- 1T-TiSe2 in P-3m1, #164, (0001) biaxial strain, ε = +1.5%: PBE+D2 calculated E_gap 0.00 eV [observed: unstrained TiSe2 (1T, normal state (1x1x1), P-3m1): band gap = 0.08 eV (300 K, ARPES)]
- B2 RuAl in Pm-3m: DFT-LDA Poisson's ratio (Voigt–Reuss–Hill average) 0.280, longitudinal sound speed in the polycrystalline material 6.908 km/s, vt (polycrystal) 3.821 km/s, θD from the mean sound velocity 539.8 K [observed: Poisson's ratio = 0.28 (polycrystal, experimental column of Table 8)]
- GeSnS2Se2, two-dimensional crystal, +2.4% uniaxial strain along the shortest lattice vector: GLLB-SC directional harmonic mean hole mass ⟨1/mh*⟩⁻¹ 0.531 m_0
- CdZnTe2 in P3m1, +3% biaxial strain in the (0001) plane, other dimensions held: bond-order (force field) E_strain 17.77 meV per atom, average in-plane stress (tensile positive) 2.858 GPa
- CuGe2SnO5 in P3m1, #156, ε_biax = +1.5% in the (0001) plane, all other strains zero: rev-vdW-DF2 average nearest-neighbor distance 2.038 angstrom, shortest bond length from O to its first coordination sphere 1.860 angstrom, maximum first-shell O–neighbour separation r_max 2.130 angstrom
- Fe5Mn5B4Si2 in Cm, #8, ε_biax = -3% in the (001) plane, all other strains zero: PET-OMat-S (machine-learned potential) E_strain 25.98 meV per atom, average in-plane stress (tensile positive) -14.89 GPa
- InAlAsSb in R3m: DFT (PBEsol) crystal density 4.924 g/cc, average nearest-neighbor distance 2.611 angstrom, unit-cell edge length a 4.306 angstrom, lattice constant c 21.33 angstrom, avg. NN distance at the Al site (4 neighbors) 2.596 angstrom
- Cd5MgS6 in P3m1, #156: DFT (PBEsol) calculated E_gap 1.25 eV
- Nb2CAl in R-3m, #166: SevenNet-0 (machine-learned potential) formation enthalpy -0.55 eV atom⁻¹
- hcp Hf in P63/mmc: PET-MAD-S 1.6 (machine-learned potential) C44 42.25 GPa, Poisson's ratio (Voigt–Reuss–Hill average) 0.248, longitudinal sound speed in the polycrystalline material 3.331 km/s, vt (polycrystal) 1.928 km/s, θD from the mean sound velocity 225.6 K [observed: C44 = 55.7 GPa, Poisson's ratio = 0.29 (298 K), longitudinal speed of sound = 3671 m/s, or 3.671 km/s, transverse speed of sound = 2000 m/s (hcp), Debye temperature = 252 K (hex)]
- fcc Co: DFT (PBE) total magnetic moment per atom 1.62 Bohr magnetons per atom [observed: saturation moment per atom = 1.75 μB (fcc)]
- AlN in F-43m, #216: DFT (PBEsol) (remark: doubtful) directional harmonic mean hole mass ⟨1/mh*⟩⁻¹ 0.654 m_0
- Ba4Ta2O9 in P63/m, +1.2% biaxial strain in the (0001) plane: DFT (PBEsol) average volume per atom 17.6 Å3/atom [observed: unstrained Ba4Ta2O9 (P63/m): volume = 17.83 Å³/atom (diffraction)]
- CuInO in C2/c, #15, at a pressure of 4 GPa: r2SCAN meta-GGA average volume per atom 16.8 Å3/atom
- Ti6TaVC4 in Cm: SevenNet-0 (machine-learned potential) modulus of rigidity (Hill average) 66.96 GPa, Young's modulus E in the Hill approximation 172.3 GPa
- famatinite Cu3SbS4, (001) biaxial strain, ε = -0.75%: DFT-LDA (remark: doubtful) D(E) averaged from about 0.2 eV below to about 0.2 eV above EF 0.255 states/eV per atom